## NiPt3Se4 in Fmmm
PBEsol results
formation energy: -0.22 eV per atom

## MgCd2Sn2S5 in R-3m
SevenNet-l3i5 (machine-learned potential) results
B0: 66 GPa

## Hg2Mg5S4Se3 in R3m, +3% biaxial strain parallel to (11-20)
r2SCAN results
computed min. direct gap: 0.433 eV

## NiCo3Al4 in P4/mmm
r2SCAN results
C33: 214.6 GPa
C44: 158.1 GPa
Hill-averaged Poisson ratio: 0.294
polycrystalline longitudinal sound velocity: 7.102 km s⁻¹
transverse elastic wave velocity in the polycrystal: 3.837 km s⁻¹
Debye temperature (elastic): 567.2 K

## Hg3STe2 in Imm2
r2SCAN results
lowest zone-center optical phonon frequency (negative if imaginary): 17.83 cm-1

## Cs3PO2S2 in Imm2
PBEsol results
average electron effective mass: 0.40 m0

## LiCdInTe2Se in P1, P1-type order, 56% pairs of dissimilar atoms
PBEsol results
remark: doubtful
directionally averaged hole effective mass (harmonic mean): 0.305 m0

## CoAl5 in P4/mmm
r2SCAN results
B0: 113 GPa

## NbTe2 in P-6m2, uniaxial strain ∥ [1-100]: -3%
LDA results
electronic density of states near the Fermi level (within about 0.4 eV): 0.794 states/eV per atom

## C6H2Cl4 in P2_1/c
rVV10 results
atomic volume: 15.5 Å³/atom
experiment: volume 15.79 Å³/atom (200 K, diffraction)

## NbMoWReSe8 in Pmm2, +1.5% biaxial strain parallel to (010)
TM results
electronic density of states near the Fermi level (within about 0.4 eV): 0.414 states/eV per atom

## Sc2Bi2Sb2S9 in Cm
PET-OMAD-S+D3(BJ) (machine-learned potential) results
remark: without LO-TO splitting
maximum zone-center phonon frequency (no LO-TO splitting): 327 cm-1

## Au2In2Sb in P-3m1, +2% biaxial strain parallel to (0001)
PBEsol results
electronic density of states near the Fermi level (within about 0.2 eV): 0.431 states/eV per atom
average in-plane stress (σxx + σyy)/2 (tensile > 0): 1.015 GPa

## Ag2CdSiS3Te in Pm
PET-OMat-S (machine-learned potential) results
transverse elastic wave velocity in the polycrystal: 1.742 km s⁻¹
Debye temperature (elastic): 199.3 K

## C6H10Cl4N4Pt in P-1, under 2 GPa pressure
HSE06+D3 results
computed min. direct gap: 4.029 eV

## CuAuAgIn in Pmm2
PBEsol results
computed Eg: 0.00 eV

## CaPd2SiP in I4mm, uniaxial strain ∥ [100]: +1%
HSE03 results
computed Eg: 0.00 eV

## Co3Ir2Si5 in C2/m, +1.6% uniaxial strain along [100], other dimensions held
PBEsol+DMFT results
maximum dynamically screened moment of a d shell in the paramagnetic state: 0.227 μ_B
instantaneous d-shell moment (maximum over sites): 1.368 μ_B
quasiparticle mass enhancement 1/Z: 1.237

## YPtPdIn in P6_3mc
MACE-MPA-0 (machine-learned potential) results
G_Hill: 38.46 GPa
aggregate Young's modulus Y (VRH): 102.6 GPa
C11: 160.2 GPa
C12: 80.62 GPa
C13: 73.23 GPa
C33: 155.4 GPa

## orthorhombic FeS2, uniaxial strain ∥ [010]: +1.2%
r2SCAN results
average electron effective mass: 1.54 m0

## Mn2FeGa3 in P4/mmm
TPSS results
remark: doubtful: it includes the strain energy of another functional's geometry
formation energy: -0.19 eV per atom

## TaB12 in Fm-3m
LDA results
atomic volume: 7.4 Å³/atom

## Ba5Si in P4/mmm
TPSS results
remark: doubtful: it includes the strain energy of another functional's geometry
formation energy: -0.08 eV per atom

## HfZr2CrC4 in P-1, P-1 configuration
HSE03 results
remark: doubtful: it includes the strain energy of another functional's geometry
total-energy difference E − E(ordered C2/m): 6.815 meV/atom

## C12H8N2Se4 in P-1
mBEEF results
directionally averaged hole effective mass (harmonic mean): 1.440 m0

## SnTiO3 in I4/m, lattice parameters set to PbTiO3 values
r2SCAN results
computed min. direct gap: 1.582 eV

## MgHg5SeTe5 in P3m1
PBEsol results
atomic volume: 33.4 Å³/atom

## CaYCo2Ga in Imm2
PBEsol results
Debye temperature (elastic): 318.3 K

## W3Te4 in P6_3/m
HSEsol results
computed Eg: 0.00 eV

## Y3Sb2Se in Immm
PBEsol results
formation energy: -1.44 eV per atom

## Sc6As3Sb2Bi in C2/m
SevenNet-0 (machine-learned potential) results
remark: without LO-TO splitting
maximum zone-center phonon frequency (no LO-TO splitting): 199 cm-1

## In4AlPSb4 in Imm2
r2SCAN results
cell length a: 4.461 Å
unit-cell edge length b: 22.58 Å
c-axis lattice parameter: 6.309 Å
density: 5.248 g/cc
nearest-neighbor distance averaged over all atoms: 2.679 Å